Calculated properties

| Crystal | Symmetry | Functional | Remark | Volume [Å3/atom] | experiment |
|---|---|---|---|---|---|
| Pb2MnO4 | P-421c, No. 114 | revPBE | - | 16 | volume 14.98 Å³/atom (diffraction) |
| D022 vanadium trialuminide | I4/mmm, No. 139 | vdW-DF3-opt2 | - | 15 | - |
| BaNd2Ti3O10 | P21/m, No. 11 | r2SCAN+rVV10 | it relaxed far from the starting structure | 13 | volume 12.99 Å³/atom (diffraction) |
| cubic Laves phase LuAl2 | - | r2SCAN+D3 | - | 19 | - |